DFT results

LDA run on Ga2MgTe4 [I422], at 6 gigapascals finished: volume per atom = 25 A^3/atom
MACE-MPA-0 (machine-learned potential) run on RhSn2 [Cmce], -1% biaxial strain in the (010) plane finished: volume per atom = 21 A^3/atom; vs measured: unstrained RhSn2 (I4/mcm): volume 19.25 Å³/atom (diffraction)
r2SCAN run on Ni4Rh [I4/mmm], under biaxial strain of +2% in the (001) plane finished: volume per atom = 12 A^3/atom
HSE06 run on AgCrPd2 [P4/mmm], at 16 gigapascals finished: volume per atom = 14 A^3/atom
LDA run on PtS [P42/mmc], -0.75% biaxial strain in the (001) plane finished: volume per atom = 18 A^3/atom; vs measured: unstrained PtS (P42/mmc): volume 18.36 Å³/atom (diffraction)
MACE-MPA-0+D3(BJ) (machine-learned potential) run on C2H6Hg2O6S2 [C2/c], at 6 gigapascals finished: volume per atom = 11 A^3/atom
BLYP run on NbO5Ta [Pm], at 2.5 gigapascals finished: volume per atom = 14 A^3/atom
MACE-MPA-0 (machine-learned potential) run on As2Mg2O8Sr [P-3] finished: volume per atom = 16 A^3/atom
r²SCAN+D3(BJ) run on HfV2SSe5 [P3m1] finished: volume per atom = 21 A^3/atom
r2SCAN run on AgCu2Rh [Pmm2] finished: volume per atom = 14 A^3/atom
PET-MAD-S 1.6 (machine-learned potential) run on AuSn2Sr [Cmcm] finished: volume per atom = 28 A^3/atom
r2SCAN run on ordered PbGeS0.5Se1.5 [Cmmm] finished: volume per atom = 25 A^3/atom
PET-OMAD-S (machine-learned potential) run on MgCu2SnSe4 [I-4] finished: volume per atom = 24 A^3/atom
PET-OMAD-S (machine-learned potential) run on Al2Bi2Ca [R-3m] finished: volume per atom = 30 A^3/atom
r2SCAN run on Co6GeNi [P-6m2], under biaxial strain of +0.75% in the (0001) plane finished: volume per atom = 11 A^3/atom
HSE06+D3 run on C2H6N4O2 [P21/c] finished: volume per atom = 8 A^3/atom; vs measured: volume 8.43 Å³/atom (296 K, diffraction)
r²SCAN+D3(BJ) run on tungsten thiotetrachloride [P-1] finished: volume per atom = 26 A^3/atom; vs measured: volume 26.27 Å³/atom (diffraction)
r²SCAN+D3(BJ)+SOC run on BiSc4Se3 [I4/mmm] finished: volume per atom = 22 A^3/atom
PBEsol+D3 run on Xe [P63/mmc], at 4 GPa finished: volume per atom = 40 A^3/atom
PBEsol run on N4Sc2SnZn [Pm] finished: volume per atom = 14 A^3/atom
TM run on Ga2TiZn [P4/mmm] finished: volume per atom = 15 A^3/atom
PBEsol run on Cu4NiS7Si2 [C2], at 3 gigapascals finished: volume per atom = 16 A^3/atom; vs measured: Cu4NiS7Si2 (C2) at ambient pressure: volume 17.69 Å³/atom (diffraction)
HSE06 run on BaSe2Te [P-421m] finished: volume per atom = 30 A^3/atom
TM run on FeNTi2 [P63/mmc] (remark: doubtful) finished: volume per atom = 12 A^3/atom